Task: estimate the HISS+SOC result for GeS in Cmcm.
Answer: theoretical smallest direct gap 0.996 eV
Measurements on GeS (Pnma) find a smallest direct gap of 1.7 eV (single crystal, 20 K, photoreflectance).

Task: estimate the GGA-PBEsol result for ordered Hg0.2Zn0.8Te in I-4m2.
Answer: hole mass (harmonic mean over directions) 0.138 m_e, shear modulus (Hill average) 21.51 GPa, Young's modulus (Hill average) 56.21 GPa, elastic constant C11 82.00 GPa and elastic constant C12 23.84 GPa

Task: estimate the GGA-PBEsol result for CdO in P63/mmc (remark: without LO-TO splitting).
Answer: highest zone-center phonon frequency 377 cm-1
In the lab, CdO (rocksalt, Fm-3m) shows a highest zone-centre phonon of 262 cm⁻¹ (infrared measurements).

Q: What does LDA give for Ti3SnC in Pm-3m?
A: The density of states within about 0.2 eV of the Fermi level is 1.177 states/eV per atom.